DFT results

When ordered Ge0.1Si0.9 [I-4, no. 82] (-2.4% biaxial (001) strain at constant perpendicular cell length) is calculated with GFN1-xTB (tight binding), the computed band gap is 0.3 eV.
When C2In2Ir5Ni [P4/mbm, no. 127] is calculated with PBE, the largest spin moment on one atom is 0.000 μB.
We ran PBEsol on MgSnO3 [R32] (on the lattice of CdSnO3) and found that its mean distance to the nearest neighbour is 2.145 Å and its mean distance from the Mg site to its 6 nearest neighbours is 2.261 Å.
When ordered Y3Sc0.5In0.5N4 [R-3m, no. 166] is calculated with LAK, the mean electron effective mass is 0.38 m_e.
We ran r²SCAN on InPd2Sr2 [C2/c, no. 15] (uniaxial strain ε = +1.6% along [001]) and found that its longest distance from Sr to its first shell of neighbours is 3.891 Å.
We ran PBEsol on Cu2HfMgS4 [P-3m1, no. 164] and found that its volume is 20 Å³/atom.
We ran LDA on HfO8SiZr2 [Amm2, no. 38] (at the lattice parameters of HfZr2TiO8) and found that its computed band gap is 3.1 eV.
When ordered Ta0.5Nb0.5S4 [P422, no. 89] is calculated with PET-MAD-S 1.6 (machine-learned potential) (remark: without LO-TO splitting), the highest zone-center phonon frequency is 397 cm-1.
When LaCrO3 (Pnma) is measured, the ordered moment is 2.8 μB (powder, for Cr, neutron diffraction). We ran r²SCAN on orthorhombic perovskite lanthanum chromite and found that its largest spin moment on one atom is 2.780 μB.
We ran MACE-MPA-0 (machine-learned potential) on Co3Pd2Si10 [C2/m] and found that its lowest optical phonon at the zone centre (negative if imaginary) is 50.54 cm⁻¹.
We ran WC on C15 Al2Sc (under biaxial strain of +3% in the (001) plane) (remark: without LO-TO splitting) and found that its highest zone-center phonon frequency is 449 cm-1.
When Ga2B2N3As [Pmm2] (at 4 GPa) is calculated with LDA, the computed smallest direct gap is 1.103 eV.